Computed values

[PBE0] CaLa2TiO6 (P21/c), +1.5% uniaxial strain parallel to [010]: calculated band gap = 5.7 eV
[AM05] Ca3In2 (P4/mbm): calculated band gap = 0.0 eV
[HSE06@PBE] Ba2AlTaO6 (barium aluminum tantalate) (Fm-3m), initial structure: R-3: calculated band gap = 5.5 eV
[GW (G0W0 from PBE)] ZrGeO4 (zirconium germanate) (Cmmm): calculated band gap = 2.8 eV
[revPBE] WC-type vanadium nitride: calculated band gap = 0.0 eV [measured: VN (NaCl type, Fm-3m): band gap 0 eV (a metal, no gap)]
[WC] spinel magnesium orthosilicate: calculated band gap = 4.7 eV [measured: Mg2SiO4 (forsterite, Pnma): band gap 8.8 eV]
[DFT-r2SCAN] α-nickel(II) sulfide (P63/mmc), (0001)-plane biaxial strain: +3.6%, cell clamped out of plane: calculated band gap = 0.0 eV [measured: unstrained NiS (hexagonal NiAs-type, low-temperature phase, P63/mmc): band gap 0.15 eV (single crystal, optical reflectivity)]
[DFT-PBEsol] Ge2Sb2Te5 (GST) (Cm), uniaxial [001] strain of +2.4%, laterally clamped: calculated band gap = 0.0 eV [measured: unstrained Ge2Sb2Te5 (alloy, P-3m1): optical gap 0.57 eV (optical measurement)]
[DFT-r2SCAN] HfZr3O8 (Pmmm), under 6 GPa pressure: calculated band gap = 3.9 eV
[DFT-r2SCAN] Heusler TiCo2Mn (Fm-3m) (remark: doubtful): calculated band gap = 0.0 eV
[DFT-PBEsol] ZrTaAlC (P-3m1): calculated band gap = 0.0 eV
[TPSS] Ge5Sn3 (Pmm2): calculated band gap = 0.0 eV
[DFT (LDA)] HfMo2Cr (P2/m): calculated band gap = 0.0 eV
[DFT-r2SCAN] In3AlP4 (P-43m), -2.4% biaxial strain in the (001) plane: calculated band gap = 1.8 eV [measured: In3AlP4 (alloy, P63mc): band gap 2.05 eV (nanostructure, 300 K, cathodoluminescence)]
[GFN1-xTB (tight binding)] HfPbSi4N8 (Pm): calculated band gap = 1.3 eV
[DFT-PBE] InSn (P3m1): calculated band gap = 0.0 eV [measured: InSn (phase not stated): band gap 0 eV (a metal, no gap)]